Calculated properties

Q: What does DFT (PBEsol) give for orthorhombic MgSiN2 (ε_biax = +1.6% in the (001) plane)?
A: The calculated band-gap energy is 3.79 eV.
Experiment gives unstrained MgSiN2 (wurtzite-type superstructure, orthorhombic, Pna21) a band gap of 5.6 eV (powder, X-ray absorption and emission spectroscopy).